formula & symmetry & system & theory & result & experiment \\
\hline
orthorhombic SnMoO$_5$ & Amm2, no. 38 & - & PET-OMAD-S (machine-learned potential) & volume 13.9 Å³ per atom & - \\
α-Si$_3$N$_4$ & P31c, no. 159 & +0.8% biaxial strain in the (11-20) plane & GFN1-xTB (tight binding) & mean electron mass 0.87 electron masses & Si3N4 (amorphous): electron mass = 0.5 m_e (film, approximate value) \\
NbSSe & - & nanosheet, +2% biaxial strain in its plane & DFT-LDA & density of states within about 0.2 eV of the Fermi level 0.946 states/eV per atom & - \\
cubic SnNF & F-43m, no. 216 & - & GW (G0W0@LDA) & computed smallest direct gap 1.037 eV & - \\
tetragonal ordered InP$_{0.5}$As$_{0.5}$ & P-4m2, no. 115 & +4.5% uniaxial strain along [001], other dimensions held & r²SCAN & computed band gap 0.19 eV & - \\
Ge9SnSi2 & Cm & +1.5% uniaxial strain along [010] & r²SCAN & longest distance from Sn to its first shell of neighbours 2.608 Å; mean transverse strain -0.261 % & - \\
Si-I & - & - & GGA-PBE & shear modulus (Hill average) 62.69 GPa; Young's modulus (Hill average) 152.3 GPa; elastic constant C11 153.2 GPa; elastic constant C12 56.81 GPa; elastic constant C44 74.76 GPa & shear modulus = 68.1 GPa (isotropic-solid value), Young's modulus = 162 GPa, C11 = 165.77 GPa (diamond structure, 298 K), C12 = 63.9 GPa (cubic, single crystal, 298 K), C44 = 79.2 GPa (diamond, single crystal) \\
Pd4GeSi3 & Pm & - & RPBE & volume 15.9 Å³ per atom & - \\
tetragonal ordered Ti$_{0.5}$Zr$_{0.5}$C & P4/mmm, no. 123 & on the lattice of TiTaC2 & revPBE & elastic Debye temperature 848.3 K & - \\
tetragonal NbZrWN$_3$ & I4mm, no. 107 & - & HSE & computed band gap 0.00 eV & - \\
rhombohedral CdCN$_2$ & R-3m, no. 166 & - & optB88-vdW & volume 13.6 Å³ per atom & volume = 13.10 Å³/atom (diffraction) \\
rock-salt CaSe & Fm-3m & at 0.5 GPa & GGA-PBE & lattice constant a 5.938 Å; density 3.777 g/cm³; mean distance to the nearest neighbour 2.969 Å; mean distance from the Se site to its 6 nearest neighbours 2.969 Å & CaSe (Fm-3m): a = 5.91 Å (host lattice for dilute Eu2+ doping); CaSe (Fm-3m) at ambient pressure: density = 3.8 g/cm³ \\